Crystal & Symmetry & System & Theory & Remark & Result & experimental value \\
\hline
(100) CaSc$_{2}$O$_{4}$ surface & Pnma & - & r2SCAN+rVV10 & - & surface formation energy 1.54 J m⁻² & - \\
LiAsSe2 & Cc & - & r2SCAN+rVV10 & - & modulus of elasticity in shear 18 GPa; Young's modulus E 43 GPa & - \\
(010) FeRh$_{6}$In$_{3}$ surface & P2$_{1}$/m & - & RPBE & on (010), C next to Rh, O to Fe, In and Rh & dissociative chemisorption energy of CO$_{2}$ with fragments on neighbouring sites at the RPBE level -0.26 eV & - \\
Mg$_{16}$Cd$_{7}$GeTe$_{8}$Se$_{16}$ & Pm & - & HSEsol & - & formation energy -1.04 eV atom⁻¹ & - \\
quadruple perovskite LaCu$_{3}$Cr$_{4}$O$_{12}$ & - & - & r2SCANh & - & formation energy -2.02 eV atom⁻¹ & - \\
CaGa$_{8}$Ge$_{3}$Br$_{32}$ & C2/m & - & rev-vdW-DF2 & - & density ρ 3.91 g/cm^3; energy relative to competing phases 10 meV per atom & - \\
SrSc$_{2}$S$_{4}$ & Pnma & - & r2SCAN meta-GGA & - & modulus of elasticity in shear 43 GPa; Young's modulus E 109 GPa & - \\
wolframite-type MgWO$_{4}$ & P2/c & - & r2SCAN meta-GGA & - & density ρ 6.89 g/cm^3; energy relative to competing phases -99 meV per atom; cohesive energy E$_{c}$ 6.16 eV atom⁻¹ & density 6.89 g/cm³ \\
orthorhombic LuAlO$_{3}$ & - & - & r2SCAN meta-GGA & - & cell volume per atom 9.9 Å^3/atom & - \\
Pb$_{3}$SnTe$_{4}$ & R$\bar{3}$m & - & r2SCAN+rVV10 & - & cell volume per atom 33.8 Å^3/atom & - \\
Ba$_{8}$InRh$_{7}$F$_{40}$ & P$\bar{1}$ & - & r2SCAN meta-GGA & - & cell volume per atom 14.4 Å^3/atom & - \\
CoP$_{2}$O$_{6}$ & C2/c & - & r2SCAN+U+rVV10 & - & bulk modulus B$_{0}$ 73 GPa & - \\
(103) Sc$_{3}$GeS$_{2}$ surface & Immm & - & r2SCAN+rVV10 & - & WF 3.46 eV & - \\
Y$_{3}$Ni$_{7}$B$_{2}$ & P6$_{3}$/mmc & - & r2SCAN meta-GGA & - & net magnetic moment μ 0.00 μ_B/atom & - \\
Co$_{2}$GaGe$_{2}$ & P$\bar{3}$m1 & - & revTPSS & - & formation energy -0.27 eV atom⁻¹ & - \\
Be$_{2}$GeSiN$_{4}$ & I$\bar{4}$ & Ge-on-Be antisite defect & the study of a defect in HSE06 (with r2SCAN's lattice and size correction) & - & HSE06 donor ionization energy 0.77 eV; HSE06 energy separation between the deepest defect level and the nearest band edge 0.77 eV & - \\
(112) Nb$_{5}$Si$_{3}$ surface & I4/mcm & - & DFT (PBEsol) & - & surface formation energy 2.53 J m⁻² & - \\
Ca$_{2}$Pd$_{3}$Cu & R$\bar{3}$m & - & r2SCAN meta-GGA & - & modulus of elasticity in shear 39 GPa; Young's modulus E 104 GPa & - \\
Ti$_{3}$Ru$_{2}$ & P4/mmm & - & r2SCAN meta-GGA & - & cell volume per atom 14.9 Å^3/atom & - \\
(01$\bar{1}$2) Sm$_{2}$Rh$_{3}$Ge surface & R$\bar{3}$m & - & RPBE & - & adsorption energy of intact N$_{2}$ (RPBE) -0.87 eV & - \\
lacunar spinel GaNb$_{4}$Se$_{8}$ & - & - & r2SCAN meta-GGA & - & cell volume per atom 22.2 Å^3/atom & volume 21.76 Å³/atom (diffraction) \\
N6S5 & C2/c & (001) surface & r2SCAN+rVV10 & - & surface formation energy 0.19 J m⁻² & - \\
BaV$_{8}$O$_{21}$ & P$\bar{1}$ & Si-for-vanadium substitution & r2SCAN, against HSE06's band edges & - & donor ionization energy 0.85 eV; ionisation energy of the defect's deepest level with respect to the closer band edge 1.20 eV; acceptor CTL w.r.t. VBM 1.58 eV; classical carrier capture barrier ΔE$_{b}$ 0.13 eV; E$_{peak}$ of the acceptor emission 0.69 eV & - \\
NaAg$_{2}$SbO$_{4}$ & P4$_{1}$22 & - & r2SCAN meta-GGA & - & net magnetic moment μ 0.00 μ_B/atom & - \\